Calculated properties

crystal; space group; system; functional; result; experimental value
BiCrFO₄; C2/m; -; r2SCAN+U; calculated band gap 2.47 eV; -
MoN₄Ti₄; I4/m; -; r2SCAN meta-GGA; "width of the hyperbolic range of photon energy 0.00 eV; chroma C* 3; lightness L* 83; redness a* 0.00; yellowness b* 3; least plasma energy over polarisations 2.46 eV"; -
O₆Rh₂U; P4₂/mnm; -; HSE06 hybrid DFT; "calculated least direct gap 2.25 eV; density 8.56 g/cm³; energy above competing phases -27 meV/atom"; -
L21 AlHfNi₂; -; (3 3 1) slab, no spin; r2SCAN meta-GGA; work function 4.34 eV; -
Co₃Ga₉Sm₂; Cmcm; -; r2SCAN, from the optical spectrum; plasma energy of the free electrons 2.81 eV; -
C-type Lu₂O₃; -; -; r2SCAN meta-GGA; bulk modulus 163 GPa; bulk modulus 139 GPa (293 K)
GeNa₂S₃; P2₁/c; -; phonons at Γ and the response to a field (r2SCAN+rVV10); "static permittivity, as AMSET was given it 8.2; polar phonon's effective energy 25 meV"; -
GeS₄Si; I4̄; -; r2SCAN+rVV10; "density 2.81 g/cm³; energy above competing phases -1 meV/atom; cohesive energy 4.11 eV/atom"; -
chalcopyrite As₂SiZn; -; -; Boltzmann equation in r2SCAN; "share of the lattice thermal conductivity that is tunnelling between modes at 300 K by the Boltzmann equation in r2SCAN 0.72 %; ratio of the best direction's lattice thermal conductivity to the worst's at 300 K by the Boltzmann equation in r2SCAN 1.08; lattice thermal conductivity in its worst direction at 300 K by the Boltzmann equation in r2SCAN 20.90 W/(m K); mean width of the phonons, as a share of their frequency, in r2SCAN at 300 K 0.5 %; mean lattice thermal conductivity in r2SCAN at 300 K 22.01 W/(m K)"; thermal conductivity 0.14 W/(cm K) (300 K)
Pd₂Sn₄Sr; Cmcm; (1 0 0) slab; r2SCAN+rVV10; work function 2.38 eV; -
MnOs₂Zr₃; P3̄m1; -; r2SCAN meta-GGA; net moment 0.00 μB/atom; -
monoclinic CaO₆Sr₂W; -; -; evGW0; calculated band gap 5.56 eV; optical gap 3.6 eV (at room temperature, from the onset of optical absorption)